{"compound": "rhombohedral indium telluride InTe", "space_group": "R3m, rhombohedral", "method": "HSE06@PBE", "calculated band gap [eV]": 0.7, "lab value": "InTe (I4/mcm): band gap = 0.22 eV (polycrystal, optical absorption)"}
{"compound": "orthorhombic hafnium titanium oxide HfTiO4", "space_group": "Cmmm, orthorhombic", "method": "GW (G0W0@PBE)", "calculated band gap [eV]": 3.8, "lab value": "HfTiO4 (orthorhombic, Pbcn): optical gap = 3.42 eV (film, annealed, indirect allowed transition, XPS Hf:Ti 0.38:0.62, optical absorption)"}
{"compound": "tetragonal titanium niobium oxide TiNbO4", "space_group": "P-4m2, tetragonal", "method": "HSE06", "calculated band gap [eV]": 0.0}
{"compound": "cubic GeRb4S4", "space_group": "P-43m, cubic", "method": "PBEsol", "calculated band gap [eV]": 2.2}
{"compound": "w-AsB", "system": "(0001) in-plane biaxial strain of +2%, no out-of-plane cell relaxation", "method": "HSE06@PBE", "calculated band gap [eV]": 1.7, "lab value": "unstrained AsB (cubic (zinc blende), F-43m): band gap = 1.82 eV (single crystal, 300 K, UV-visible absorption)"}
{"compound": "cubic strontium hafnium lead oxide Sr2HfPbO6", "space_group": "Fm-3m, cubic", "system": "pressure: 4.5 GPa", "method": "PBE0@PBE", "calculated band gap [eV]": 5.3}
{"compound": "cubic zirconium silicide ZrSi", "space_group": "Fm-3m, cubic", "system": "lattice parameters set to ZrAs values", "method": "rVV10", "calculated band gap [eV]": 0.0, "lab value": "unstrained ZrSi (B27, Pnma): band gap = 0 eV (metallic, no gap)"}
{"compound": "tetragonal Ir-Sn compound Ir5Sn7", "space_group": "I4mm, tetragonal", "system": "uniaxial [001] strain of -1.5%", "method": "LDA", "calculated band gap [eV]": 0.0}
{"compound": "ScCu3Al2O6", "space_group": "C2/m", "method": "PBEsol", "calculated band gap [eV]": 2.1}
{"compound": "L10 GaTi", "method": "PBEsol", "calculated band gap [eV]": 0.0}
{"compound": "LaLuAl2O6", "space_group": "Imm2", "method": "HSE06@PBE", "calculated band gap [eV]": 6.4}
{"compound": "hexagonal In2SSe", "space_group": "P-6m2, hexagonal", "system": "+1% (0001) biaxial strain", "method": "vdW-DF-C09", "calculated band gap [eV]": 0.3}
{"compound": "rhombohedral BrFNi", "space_group": "R3m, rhombohedral", "method": "rev-vdW-DF2", "calculated band gap [eV]": 0.4}
{"compound": "ZnSnO2", "space_group": "Imma", "method": "HSE06@PBE", "calculated band gap [eV]": 2.1}
{"compound": "In6SSe4Te", "system": "nanosheet, uniaxially strained in-plane by +3.2%, normal to a shortest lattice vector, remaining dimensions unchanged", "method": "HSE06@PBE", "calculated band gap [eV]": 1.8}
{"compound": "monoclinic Al4As2PSb", "space_group": "Pm, monoclinic", "system": "uniaxial [001] strain of +1.5%", "method": "PBE", "calculated band gap [eV]": 0.6}
{"compound": "orthorhombic GeSi3Sn2", "space_group": "Imm2, orthorhombic", "system": "+1% (001) biaxial strain", "method": "PBE", "calculated band gap [eV]": 0.0}
{"compound": "trigonal indium gallium selenide InGa7Se8", "space_group": "P3m1, trigonal", "system": "-1.5% (0001) biaxial strain", "method": "optB88-vdW", "calculated band gap [eV]": 0.9}
{"compound": "rhombohedral AlAsInN", "space_group": "R3m, rhombohedral", "system": "lattice parameters set to InGaNAs values", "method": "PBEsol", "calculated band gap [eV]": 0.0}
{"compound": "molybdenum telluride MoTe2", "system": "nanosheet, uniaxially strained in-plane by -0.8%, normal to a shortest lattice vector", "method": "HSE06@PBE", "calculated band gap [eV]": 1.7}
{"compound": "CuPt-ordered GaInP2", "method": "PBEsol", "calculated band gap [eV]": 0.7, "lab value": "band gap = 1.8 eV (spontaneously ordered sample, approximate value)"}
{"compound": "ZrMoN2", "space_group": "P-3m1", "system": "+2% biaxial strain in the (11-20) plane", "method": "optB86b-vdW", "calculated band gap [eV]": 0.0}
{"compound": "Si3As4", "space_group": "P-43m", "method": "WC", "calculated band gap [eV]": 0.2}
{"compound": "tetragonal sodium iron cadmium arsenide Na2FeCdAs2", "space_group": "P-4m2, tetragonal", "system": "AFM stacking of FM (001) layers", "method": "PBEsol", "calculated band gap [eV]": 0.0}
{"compound": "4H-ZnS", "space_group": "P63mc", "method": "HSE06@PBE", "calculated band gap [eV]": 3.5, "lab value": "band gap = 3.85 eV (4H)"}
{"compound": "orthorhombic barium zirconium titanium oxide Ba2ZrTiO6", "space_group": "Pmm2, orthorhombic", "method": "PBEsol", "calculated band gap [eV]": 2.3, "lab value": "Ba2ZrTiO6 (alloy, Pm-3m): band gap = 3.3 eV (diffuse reflectance)"}
{"compound": "tetragonal Ti-Ag-Al compound TiAgAl2", "space_group": "P4/mmm, tetragonal", "system": "pressure: 3 GPa", "method": "revPBE", "calculated band gap [eV]": 0.0}
{"compound": "orthorhombic hafnium zirconium titanium oxide HfZr2TiO8", "space_group": "Amm2, orthorhombic", "method": "PBE", "calculated band gap [eV]": 2.8}
{"compound": "α-O2Pb", "system": "+2% (100) biaxial strain", "method": "LDA", "remark": "doubtful: it relaxed to a cell whose proportions differ from the given one's by over 8%", "calculated band gap [eV]": 0.0, "lab value": "unstrained O2Pb (β, P42/mnm): optical gap = 1.7 eV"}
{"compound": "orthorhombic aluminum lead niobium oxide AlPb2NbO6", "space_group": "Pmm2, orthorhombic", "method": "r²SCAN", "calculated band gap [eV]": 1.9}
{"compound": "cubic Rb-Au compound RbAu", "space_group": "Pm-3m, cubic", "system": "lattice parameters set to CsAu values", "method": "HSE06+D3(BJ)", "calculated band gap [eV]": 0.5}
{"compound": "cuprite (Cu2O)", "system": "-1.5% (001) biaxial strain", "method": "GW (G0W0@PBE)", "calculated band gap [eV]": 1.0, "lab value": "unstrained Cu2O (cuprite, Pn-3m): band gap = 2.17 eV"}